{"formula": "Hf2 S2 Se4 Ti1", "sg": "P-3m1", "case": "vanadium substitutional on hafnium, 1 in 8", "xc": "MS-B86bl", "mean density of states in a window of roughly ±0.4 eV centred on EF [states/eV per atom]": 0.272, "spin polarization near EF [%]": 26.34, "net spin magnetic moment per cell [Bohr magnetons]": 1.252, "highest spin magnetic moment among all atomic sites [Bohr magnetons]": 1.457}
{"formula": "Ir1 Ti1 (010)", "sg": "Cmcm", "case": "8.2 Å film", "xc": "r²SCAN+SOC", "WF [eV]": 4.42}
{"formula": "Pd3NiSe4", "sg": "P42/m", "case": "neutral Ni interstitial, 32-atom cell", "xc": "GGA-PBEsol", "remark": "doubtful: the average over energy may be far from the value at the Fermi level itself, and can even change the other way", "mean density of states in a window of roughly ±0.4 eV centred on EF [states/eV per atom]": 0.410}
{"formula": "Sr4RhAg2", "sg": "C2/m", "case": "(110) surface, 4.4 Å film", "xc": "HSE12", "remark": "doubtful: it includes the strain energy of another functional's geometry", "surface energy per unit area [J/m2]": 0.53}
{"formula": "Mo1 Pd2 (0001)", "sg": "R-3m", "case": "6.7 Å film", "xc": "MEAM (force field)", "surface energy per unit area [J/m2]": 1.13}
{"formula": "zirconium triiodide", "sg": "P6_3/mcm", "case": "tellurium substitutional on iodine, 16.7% Te", "xc": "HSE06+D3(BJ)", "remark": "doubtful: a missing or small moment may come from starting with too little spin, or none", "net spin magnetic moment per cell [Bohr magnetons]": 0.000, "highest spin magnetic moment among all atomic sites [Bohr magnetons]": 0.000}
{"formula": "Ca4 Cu1", "sg": "P-1", "case": "neutral calcium-site vacancy (10-fold site), 30-atom cell, Cu-rich", "xc": "r²SCAN", "remark": "doubtful: a label or description may not fit the structure that was computed", "defect formation energy [eV]": 0.71}
{"formula": "Al2 Mg1 Pt9", "sg": "P4/mmm", "case": "neutral aluminum-site vacancy, 48-atom cell, from the pure elements", "xc": "PET-OMat-S (machine-learned potential)", "defect formation energy [eV]": 3.37}
{"formula": "Co2 Ni2 Ru1 (001)", "sg": "C2/m", "case": "10.6 Å film", "xc": "r²SCAN", "net spin moment [Bohr magnetons per atom]": 1.28}
{"formula": "Ag1 Cu2 Mg3 (110)", "sg": "P4/mmm", "case": "4.4 Å film", "xc": "r²SCAN+SOC", "WF [eV]": 3.73}
{"formula": "Ce2 Cu1 Mg4 Pt1", "sg": "Amm2", "xc": "DFT-LDA", "ΔEf [eV per atom]": -0.28}
{"formula": "Mg7 Sc1", "sg": "I4/mmm", "case": "neutral scandium-on-magnesium antisite defect (next to 10 Mg and 2 Sc), 72-atom cell", "xc": "GGA-PBEsol", "mean density of states in a window of roughly ±0.4 eV centred on EF [states/eV per atom]": 0.586}
{"formula": "ordered Cd0.2Hg0.8S0.2Se0.8", "sg": "Imm2", "xc": "Stillinger-Weber (force field)", "Voigt–Reuss–Hill shear modulus [GPa]": 22.01, "Hill-averaged Young's modulus [GPa]": 58.25, "νH": 0.323, "longitudinal wave speed cL in a polycrystal [km/s]": 3.320, "polycrystalline transverse sound velocity [km/s]": 1.696, "Debye temperature ΘD from the average sound velocity [K]": 187.7}
{"formula": "UPAs", "sg": "P4/nmm", "case": "(100) surface, 3.8 Å film", "xc": "GGA-PBEsol", "ionization potential [eV]": 5.37}
{"formula": "Ag2 Ba1 Sb2 (110)", "sg": "P4/nmm", "case": "7.2 Å film", "xc": "SevenNet-0 (machine-learned potential)", "surface energy per unit area [J/m2]": 0.36}
{"formula": "Al2 Hf6 Pt1", "sg": "P-62m", "case": "neutral hafnium-site vacancy (12-fold site), 27-atom cell, from the pure elements", "xc": "GGA-PBEsol", "defect formation energy [eV]": 3.00}
{"formula": "B2 IrAl", "case": "gold substitutional on iridium, 1 in 16", "xc": "r²SCAN", "energy of substitution [eV]": 2.46}
{"formula": "Ca2In2Bi3", "sg": "C2/m", "xc": "PET-OMAD-S (machine-learned potential)", "remark": "doubtful: it relaxed to a cell whose proportions differ from the given one's by over 8%", "ΔEf [eV per atom]": -0.42}
{"formula": "P2 Pb1 Se6 Sn2", "sg": "P-3", "xc": "GGA-PBEsol", "c44 [GPa]": 17.50, "highest Γ-point phonon frequency of the simulation cell [cm⁻¹]": 360.2, "excess enthalpy over a mechanical mixture of P-3 Sn3P2Se6 and P-3 Pb3P2Se6 [meV per atom]": 5.519, "νH": 0.380, "longitudinal wave speed cL in a polycrystal [km/s]": 3.070, "polycrystalline transverse sound velocity [km/s]": 1.351}
{"formula": "In3GaAs4", "sg": "Pm", "case": "P substituting for As (site 4 of 4), 1 in 16", "xc": "MACE-MPA-0 (machine-learned potential)", "energy of substitution [eV]": -0.03}
{"formula": "Co1 Cr5 (100)", "sg": "Cmmm", "case": "7.9 Å film", "xc": "GGA-PBEsol", "remark": "doubtful", "surface energy per unit area [J/m2]": 3.36}
{"formula": "Ir1 Mg2 Zn2 (110)", "sg": "C2/c", "case": "8.5 Å film", "xc": "r²SCAN+D3(BJ)", "WF [eV]": 3.72}
{"formula": "Mo1 Nb3 V8", "sg": "P3m1", "case": "titanium substitutional on niobium (next to 4 Nb and 12 V), 1 in 9", "xc": "r²SCAN", "energy of substitution [eV]": 0.30}
{"formula": "Rh2NiIn3", "sg": "P-3m1", "case": "(10-10) surface, 7.8 Å film", "xc": "HSE", "mean density of states in a window of roughly ±0.2 eV centred on EF [states/eV per atom]": 0.325}
{"formula": "chromium selenide bromide", "sg": "Pmmn", "xc": "r²SCAN+rVV10", "lowest ω_opt(Γ) (< 0 if imaginary) [cm⁻¹]": 73.42}
{"formula": "Mo8 Ti1", "sg": "C2/m", "xc": "PBEsol+DMFT", "maximum long-time d-shell magnetic moment in the paramagnetic phase [Bohr magnetons]": 0.082, "largest instantaneous d-shell moment m_inst [Bohr magnetons]": 1.752, "quasiparticle mass enhancement": 1.101}
{"formula": "niobium", "sg": "P6_3/mmc", "xc": "MACE-MPA-0 (machine-learned potential)", "cell volume per atom [Å³/atom]": 18.9, "measured": "Nb (Im-3m): volume 17.98 Å³/atom (diffraction)"}
{"formula": "BaPdInGa", "sg": "R3m", "case": "(11-20) surface, 6.7 Å film", "xc": "rMS-RPBEl", "WF [eV]": 2.82}
{"formula": "Al3 Ba1 Mg9", "sg": "P-1", "case": "neutral aluminum-site vacancy (next to 10 Mg), 26-atom cell", "xc": "GGA-PBEsol", "mean density of states in a window of roughly ±0.4 eV centred on EF [states/eV per atom]": 0.415}
{"formula": "Ga1 Pt2 Sb1 Zr2", "sg": "I-42d", "xc": "HSE", "calculated min. direct gap [eV]": 1.414, "direction-averaged hole mass mh (harmonic mean) [m0]": 0.510}
{"formula": "Au1 Ba2 Se1 (001)", "sg": "Pmmn", "case": "9.4 Å film", "xc": "GGA-PBEsol", "WF [eV]": 2.33}
{"formula": "HgC4N2H4Br2", "sg": "C2/m", "case": "(100) surface, 11.9 Å film", "xc": "HSE", "remark": "doubtful: this method may have relaxed the cell to another structure than the given one", "calculated min. direct gap [eV]": 4.090}